Crystal & Symmetry & System & Theory & Remark & Result & experiment \\
\hline
ordered Ge$_{2.5}$Si$_{0.5}$N$_{4}$ & No. 166 & - & PET-MAD-S 1.6+D3(BJ) (machine-learned potential) & - & elastic constant C44 161.5 GPa; Poisson's ratio (Hill average) 0.205; Vickers hardness (empirical estimate) 27.96 GPa; longitudinal speed of sound in a polycrystal 8.900 km/s; transverse speed of sound in a polycrystal 5.423 km/s; elastic Debye temperature 842.6 K & - \\
ordered HgSe$_{0.8}$Te$_{0.2}$ & No. 119 & - & PET-OMat-S (machine-learned potential) & - & elastic constant C44 21.24 GPa; Poisson's ratio (Hill average) 0.335; longitudinal speed of sound in a polycrystal 2.782 km/s; transverse speed of sound in a polycrystal 1.387 km/s; elastic Debye temperature 145.9 K & - \\
BaCoCO$_{2}$ & No. 123 & - & CHGNet 0.3.0 (machine-learned potential) & - & elastic constant C44 48.72 GPa; Poisson's ratio (Hill average) 0.301; longitudinal speed of sound in a polycrystal 5.732 km/s; transverse speed of sound in a polycrystal 3.057 km/s; elastic Debye temperature 430.9 K & - \\
phenacite-type germanium nitride & - & - & PET-MAD-S 1.6 (machine-learned potential) & - & elastic constant C44 71.70 GPa; Poisson's ratio (Hill average) 0.314; Vickers hardness (empirical estimate) 12.27 GPa; longitudinal speed of sound in a polycrystal 7.529 km/s; transverse speed of sound in a polycrystal 3.922 km/s; elastic Debye temperature 566.0 K & Ge3N4 (Fd-3m): Vickers hardness 28 GPa (load 1 N) \\
Sn4Te3Se & R3m & on the lattice of Ge4Te3Se & DFT-PBEsol & - & elastic constant C44 79.60 GPa; Poisson's ratio (Hill average) 0.354; longitudinal speed of sound in a polycrystal 4.197 km/s; transverse speed of sound in a polycrystal 1.996 km/s; elastic Debye temperature 227.6 K & - \\
beta-InSe & P63/mmc & - & MACE-MPA-0+D3(BJ) (machine-learned potential) & - & elastic constant C44 8.06 GPa; Poisson's ratio (Hill average) 0.294 & - \\
YGaAl2N4 & P3m1 & - & PET-OMat-S (machine-learned potential) & doubtful: the cell is unstable against strain in DFT & elastic constant C44 53.84 GPa; Poisson's ratio (Hill average) 0.280; longitudinal speed of sound in a polycrystal 7.510 km/s; transverse speed of sound in a polycrystal 4.152 km/s; elastic Debye temperature 590.2 K & - \\
Fe$_{2}$Mn & No. 164 & - & MEAM (force field) & not the ground state & elastic constant C44 31.46 GPa & - \\
Cd3Hg3SSe5 & P3m1 & - & Stillinger-Weber (force field) & - & elastic constant C44 23.00 GPa; Poisson's ratio (Hill average) 0.295; longitudinal speed of sound in a polycrystal 3.579 km/s; transverse speed of sound in a polycrystal 1.928 km/s; elastic Debye temperature 212.5 K & - \\
MnPt4Ni3 & P4mm & - & PET-OMat-S (machine-learned potential) & - & elastic constant C44 95.67 GPa; Poisson's ratio (Hill average) 0.312; longitudinal speed of sound in a polycrystal 4.245 km/s; transverse speed of sound in a polycrystal 2.218 km/s; elastic Debye temperature 309.0 K & - \\
Ir$_{3}$Ag$_{2}$Cu & No. 156 & - & PET-OMat-S (machine-learned potential) & - & elastic constant C44 41.41 GPa; Poisson's ratio (Hill average) 0.335; longitudinal speed of sound in a polycrystal 4.239 km/s; transverse speed of sound in a polycrystal 2.112 km/s; elastic Debye temperature 285.5 K & - \\
PbGeSi$_{6}$ & No. 156 & - & PET-MAD-S 1.6 (machine-learned potential) & - & elastic constant C44 35.02 GPa & - \\
BiRuO$_{3}$ & No. 161 & - & MACE-MPA-0 (machine-learned potential) & - & elastic constant C44 48.16 GPa & - \\
BaMgSeTe & R3m & - & SevenNet-l3i5+D3(BJ) (machine-learned potential) & - & elastic constant C44 21.73 GPa & - \\
ZnSnO3 & R3m & - & MACE-MPA-0+D3(BJ) (machine-learned potential) & - & elastic constant C44 46.55 GPa; Poisson's ratio (Hill average) 0.394 & - \\
Hf3Ta3Al6C10 & P-3m1 & - & SevenNet-l3i5 (machine-learned potential) & - & elastic constant C44 116.4 GPa; Poisson's ratio (Hill average) 0.272; longitudinal speed of sound in a polycrystal 6.413 km/s; transverse speed of sound in a polycrystal 3.589 km/s; elastic Debye temperature 525.1 K & - \\
BaPd$_{5}$ & No. 191 & constrained to the CaPd$_{5}$ lattice & MACE-MPA-0 (machine-learned potential) & - & elastic constant C44 50.71 GPa; Poisson's ratio (Hill average) 0.321; longitudinal speed of sound in a polycrystal 4.288 km/s; transverse speed of sound in a polycrystal 2.203 km/s; elastic Debye temperature 277.1 K & - \\
ZrSi5C3Ge3 & P3m1 & - & SevenNet-0 (machine-learned potential) & - & elastic constant C44 19.10 GPa & - \\
rock-salt ZrN & Fm-3m & - & DFT-PBE & - & elastic constant C44 120.6 GPa; Poisson's ratio (Hill average) 0.248; longitudinal speed of sound in a polycrystal 7.932 km/s; transverse speed of sound in a polycrystal 4.594 km/s; elastic Debye temperature 660.5 K & C44 138 GPa (295 K, neutron scattering), Poisson's ratio 0.26, Debye temperature 515 K (calorimetric) \\
ZnIn$_{6}$GeN$_{8}$ & No. 156 & - & GFN1-xTB (tight binding) & - & elastic constant C44 22.59 GPa & - \\
NbAs (niobium arsenide) & No. 109 & constrained to the NbP lattice & DFT (r2SCAN) & - & elastic constant C44 100.4 GPa; Poisson's ratio (Hill average) 0.308; longitudinal speed of sound in a polycrystal 6.832 km/s; transverse speed of sound in a polycrystal 3.597 km/s; elastic Debye temperature 475.8 K & unstrained NbAs (Weyl semimetal phase, I41md): Debye temperature 450 K (single crystal, calorimetric, thermal relaxation calorimetry) \\
rock-salt ScS & Fm-3m & - & DFT-PBE & - & elastic constant C44 33.43 GPa; Poisson's ratio (Hill average) 0.273; longitudinal speed of sound in a polycrystal 6.894 km/s; transverse speed of sound in a polycrystal 3.855 km/s; elastic Debye temperature 489.7 K & - \\
Au (gold) & No. 225 & - & DFT-PBE & - & elastic constant C44 26.42 GPa & C44 41.95 GPa (fcc, single crystal, 300 K) \\
Ag & Fm-3m & - & DFT-PBE & - & elastic constant C44 41.24 GPa & C44 43.7 GPa (single crystal) \\
In2PF & P4/nmm & - & SevenNet-l3i5 (machine-learned potential) & - & elastic constant C44 3.85 GPa & - \\
PtS$_{2}$ (platinum disulfide) & No. 164 & - & PBE+D3(BJ) & - & elastic constant C44 49.07 GPa; Poisson's ratio (Hill average) 0.183 & - \\
Hf$_{3}$Si$_{3}$N$_{8}$ & No. 166 & - & PET-OMAD-S (machine-learned potential) & - & elastic constant C44 127.7 GPa; Poisson's ratio (Hill average) 0.252; longitudinal speed of sound in a polycrystal 7.360 km/s; transverse speed of sound in a polycrystal 4.240 km/s; elastic Debye temperature 635.6 K & - \\
Al (aluminum) & No. 225 & - & RPBE & - & elastic constant C44 34.12 GPa; Poisson's ratio (Hill average) 0.323; longitudinal speed of sound in a polycrystal 6.633 km/s; transverse speed of sound in a polycrystal 3.389 km/s; elastic Debye temperature 441.2 K & C44 28 GPa (fcc, single crystal, 298 K), Poisson's ratio 0.345 (293 K, isotropic aggregate), longitudinal speed of sound 6420 m/s (298 K, rolled), transverse speed of sound 3.04 km/s (approximate), Debye temperature 428 K (referred to 0 K) \\
PbSi$_{7}$C$_{8}$ & No. 156 & - & PET-OMat-S (machine-learned potential) & - & elastic constant C44 113.7 GPa; Poisson's ratio (Hill average) 0.187; longitudinal speed of sound in a polycrystal 9.062 km/s; transverse speed of sound in a polycrystal 5.625 km/s; elastic Debye temperature 821.0 K & - \\
In2MnFeO6 & P-6m2 & - & CHGNet 0.3.0 (machine-learned potential) & - & elastic constant C44 60.01 GPa; Poisson's ratio (Hill average) 0.340; longitudinal speed of sound in a polycrystal 5.875 km/s; transverse speed of sound in a polycrystal 2.892 km/s; elastic Debye temperature 419.0 K & - \\
MgCdZnO3 & P3m1 & - & DFT-PBEsol & - & elastic constant C44 21.13 GPa; Poisson's ratio (Hill average) 0.391; longitudinal speed of sound in a polycrystal 5.427 km/s; transverse speed of sound in a polycrystal 2.295 km/s; elastic Debye temperature 327.0 K & - \\
MgFe$_{2}$B$_{2}$ & No. 139 & - & PET-OMat-S (machine-learned potential) & not the ground state & elastic constant C44 98.38 GPa; Poisson's ratio (Hill average) 0.293 & - \\